Simulation summary

We ran GGA-PBE on fluorite-type cobalt disilicide and found that its volume is 12.8 Å³/atom. Experimentally, it has a volume of 12.87 Å³/atom (diffraction).

We ran PBE0@PBE on trigonal GaBiO4 (P3121, trigonal) and found that its calculated band gap is 3.10 eV.

We ran SevenNet-l3i5+D3(BJ) (machine-learned potential) on SrCaHf2O6 (P4/mmm) (remark: without LO-TO splitting) and found that its top optical phonon is 848 cm-1.

We ran MACE-MPA-0 (machine-learned potential) on PbTi2HfO6 (P4/mmm) (remark: without LO-TO splitting) and found that its top optical phonon is 750 cm-1.